{"compound": "orthorhombic Ni2In", "space_group": "Pnma", "method": "GAM", "calculated band-gap energy [eV]": 0.00}
{"compound": "trigonal Ta2IrO6", "space_group": "P-3m1", "method": "DFT (PBEsol)", "atomic volume [A^3/atom]": 10.3}
{"compound": "Ca2Ti2S3O3", "space_group": "Fmm2", "method": "evGW0@r2SCAN", "calculated band-gap energy [eV]": 2.17}
{"compound": "monoclinic Sc6S2Se2Te5", "space_group": "C2/m", "method": "PET-OMAD-S+D3(BJ) (machine-learned potential)", "atomic volume [A^3/atom]": 24.3}
{"compound": "Zr2PdCu", "space_group": "P4/mmm", "system": "+1% uniaxial strain along [110]", "method": "r2SCAN meta-GGA", "mean transverse normal strain [%]": -0.409}
{"compound": "orthorhombic Be2HgSSe2", "space_group": "Cmc2_1", "method": "HSE06 hybrid DFT", "calculated smallest valence-to-conduction band gap at the same k-point [eV]": 2.940}
{"compound": "tetragonal Pd2AgCu3", "space_group": "I4/mmm", "system": "ordering with I4/mmm symmetry, 56% of pairs unlike", "method": "vdW-DF", "remark": "doubtful: it includes the strain energy of another functional's geometry", "ΔE relative to the P4/mmm configuration [meV per atom]": -3.656}
{"compound": "tetragonal Ti7Ru", "space_group": "I4/mmm", "method": "HSE06 hybrid DFT", "calculated band-gap energy [eV]": 0.00}
{"compound": "4H-Ag", "space_group": "P6_3/mmc", "system": "sheared by +4.5% between the [1-100] and [11-20] axes", "method": "GFN1-xTB (tight binding)", "ΔE vs. the undeformed cell [meV per atom]": 3.796, "τ [GPa]": 1.298}
{"compound": "trigonal In6P3BiSb2", "space_group": "P3m1", "method": "DFT (PBEsol)", "reflectivity R(λ = 589 nm) [%]": 39.24, "RI at 589 nm": 3.768, "absorption index k at 589 nm": 1.439, "RI at 193 nm": 0.835, "absorption index k at 193 nm": 2.159}
{"compound": "cubic LiBa4Bi3O12", "space_group": "Im-3m", "system": "uniaxially strained by +1% along [111]", "method": "MACE-MPA-0 (machine-learned potential)", "ΔE vs. the undeformed cell [meV per atom]": 0.595, "longitudinal stress in uniaxial tension (+) or compression (−) [GPa]": 1.180}
{"compound": "Ti3WAlCo", "space_group": "Amm2", "method": "EAM (force field)", "K0 [GPa]": 126}
{"compound": "Co2VSi2", "space_group": "I4/mmm", "system": "on the lattice of Co2ZrSi2", "method": "HSE06 hybrid DFT", "electronic DOS in a window of about ±0.2 eV centered on the Fermi energy [states/eV per atom]": 0.205, "spin polarisation near the Fermi level [%]": -69.28, "G_VRH [GPa]": 62.21, "Young's modulus (Voigt–Reuss–Hill average) [GPa]": 161.5, "single-crystal elastic constant C11 [GPa]": 197.3, "single-crystal elastic constant C12 [GPa]": 64.31}
{"compound": "CdMnTe2", "space_group": "Cm", "method": "HSE06 hybrid DFT", "maximum site-projected spin moment [μ_B]": 4.486}
{"compound": "monoclinic Ca4FeNi2C5", "space_group": "C2/m", "system": "(001)-plane biaxial strain: -3%", "method": "r2SCAN meta-GGA", "remark": "not the ground state", "electronic DOS in a window of about ±0.4 eV centered on the Fermi energy [states/eV per atom]": 0.305, "spin polarisation near the Fermi level [%]": -39.17, "maximum site-projected spin moment [μ_B]": 2.104}
{"compound": "orthorhombic TiPdGe", "space_group": "Pnma", "system": "uniaxially strained by +0.5% along [001]", "method": "r2SCAN meta-GGA", "atomic volume [A^3/atom]": 15.5, "expt.": "unstrained TiPdGe (P-62m): volume = 15.52 Å³/atom (293 K, diffraction)"}
{"compound": "rhombohedral MoSbF6", "space_group": "R-3", "method": "PBEsol+DMFT", "largest local d moment surviving at long times in the paramagnet [μ_B]": 2.885, "maximum short-time (τ = 0) d-shell moment [μ_B]": 2.975}
{"compound": "rhombohedral RbBrF2", "space_group": "R-3m", "system": "lattice parameters set to CsBrF2 values", "method": "r2SCAN meta-GGA", "electron effective mass [mₑ]": 1.30}
{"compound": "cubic Ni3AgIn4", "space_group": "Im-3m", "method": "r2SCAN meta-GGA", "unit cell dimension a [Å]": 6.390, "ρ [g/cm^3]": 9.460, "nearest-neighbor distance averaged over all atoms [Å]": 2.767, "minimum first-shell distance around Ag [Å]": 2.767, "longest Ag–neighbour distance in the first coordination sphere [Å]": 2.767}
{"compound": "monoclinic KAgHgS2", "space_group": "C2/m", "method": "mBJ", "remark": "doubtful", "hole effective mass (harmonic mean over directions) [mₑ]": 0.652}
{"compound": "antifluorite Mg2C", "system": "+2% [111] uniaxial strain, lateral dimensions fixed", "method": "SCAN+rVV10", "ΔE vs. the undeformed cell [meV per atom]": 2.881, "longitudinal stress in uniaxial tension (+) or compression (−) [GPa]": 3.396}
{"compound": "monoclinic C4H10Se", "space_group": "P2_1", "system": "at 2 gigapascals", "method": "rVV10", "unit cell dimension a [Å]": 5.032, "unit-cell parameter b [Å]": 4.786, "lattice constant c [Å]": 10.27, "ρ [g/cm^3]": 1.861, "nearest-neighbor distance averaged over all atoms [Å]": 1.150, "minimum first-shell distance around Se [Å]": 1.490}
{"compound": "ScTaPt4Ga2", "space_group": "P-6m2", "system": "at 6 GPa", "method": "r2SCAN meta-GGA", "change in cell volume [%]": -2.843}
{"compound": "monoclinic SnSeO5", "space_group": "C2/c", "system": "at 3 gigapascals", "method": "HSE06 hybrid DFT", "calculated smallest valence-to-conduction band gap at the same k-point [eV]": 3.801, "optical transition energy (median) [eV]": 11.07}